Crystal; Space group; System; Method; Result; measured
Ti3Sn; Pm-3m, cubic; -1.2% biaxial strain in the (110) plane; rev-vdW-DF2; "mean density of states in a window of roughly ±0.2 eV centred on EF 1.493 states/eV per atom; strain-induced change in total energy 4.148 meV per atom; average in-plane normal stress (+ tensile, − compressive) -2.858 GPa"; -
Li2PtH6; Fm-3m, cubic; -; hybrid DFT (HSE06); "a-axis length 6.662 Å; mass density 4.830 g/cm3; mean nearest-neighbour distance 1.791 Å"; a = 6.768 Å (295 K, powder X-ray diffraction)
Ca2Au2Ga3Al; Cm, monoclinic; +3.6% uniaxial strain along [100]; DFT (PBEsol); average volume per atom 19.8 Å3/atom; -
CsRbPdSe2; Imm2; -; PET-OMat-S (machine-learned potential); average volume per atom 32.1 Å3/atom; -
C5H10N10O2; P-1, triclinic; -; HSE06+D3(BJ); electron effective mass 5.49 m₀; -
Ti3Ga5; Pmmm, orthorhombic; -; DFT (PBEsol); mean density of states in a window of roughly ±0.2 eV centred on EF 0.531 states/eV per atom; -
zircon-type ScPO4; I41/amd; +2.4% uniaxial strain along [100], other dimensions held; DFT (r2SCAN); "strain-induced change in total energy 4.623 meV per atom; uniaxial stress (+ tensile, − compressive) 6.250 GPa"; -
FeCo4Al5; P4/mmm, tetragonal; -; PET-OMat-S (machine-learned potential); softest optical mode frequency at q = 0 (negative if unstable) 108.1 cm-1; -
Pb4Ge7C5; Pm, monoclinic; -; DFT (r2SCAN); enthalpy of formation 0.62 eV per atom; -
In2Ga3As2Sb3; R3m, rhombohedral; -0.8% biaxial strain in the (0001) plane; GAM; average volume per atom 31.1 Å3/atom; -
Ti4PtS10; C2/m, monoclinic; +3% biaxial strain in the (001) plane, other dimensions held; r2SCAN+rVV10; "strain-induced change in total energy 16.42 meV per atom; average in-plane normal stress (+ tensile, − compressive) 4.589 GPa"; -
Ti4AlC2Se; P-6m2, hexagonal; on the lattice of Hf4AlC2Se; DFT (PBEsol); mean density of states in a window of roughly ±0.2 eV centred on EF 0.337 states/eV per atom; -
MgZnC2N4; R-3m, rhombohedral; -; DFT (PBEsol); "a-axis length 3.242 Å; cell parameter along the c axis 28.14 Å; mass density 3.301 g/cm3; mean nearest-neighbour distance 1.468 Å"; -
TaVMo; Imma, orthorhombic; -; hybrid DFT (HSE06); average volume per atom 15.8 Å3/atom; -
BiN2F5; Immm, orthorhombic; -; PBEsol0; calculated minimum direct energy gap 5.377 eV; -
TiGeSi2O8; P3, trigonal; -; DFT (r2SCAN); average volume per atom 17.7 Å3/atom; -